Computed values

According to HSE, HgAlSeI [P3m1, no. 156] has an average volume per atom of 35.2 Å³/atom.
According to GGA-PBEsol, SrMg2As2 [P-3m1, no. 164] has an average volume per atom of 24.6 Å³/atom.
According to PET-OMat-S (machine-learned potential), ordered YSc0.5In0.5N2 [Cmmm, no. 65] (under biaxial strain of +1.2% in the (001) plane) has an average volume per atom of 13.8 Å³/atom.
According to GGA-PBEsol, ordered In0.5Ga0.5As0.25P0.5Sb0.25 [P2, no. 3] (under biaxial strain of -1% in the (100) plane) has an average volume per atom of 25.1 Å³/atom.
At the GGA-PBEsol level, ordered Sr0.5Ca0.5AlSiO4F [C2, no. 5] shows an average volume per atom of 11.1 Å³/atom.
According to r²SCAN, ordered Hg0.25Mg0.75S0.5Te0.5 [P3m1, no. 156] has an average volume per atom of 28.4 Å³/atom.
Measurements on Cr3Si (Pm-3n) find a volume of 11.81 Å³/atom (diffraction). According to AM05, A15 Cr3Si has an average volume per atom of 11.1 Å³/atom.
At the rMS-RPBEl level, Ba2P [I4/mmm, no. 139] shows an average volume per atom of 36.8 Å³/atom.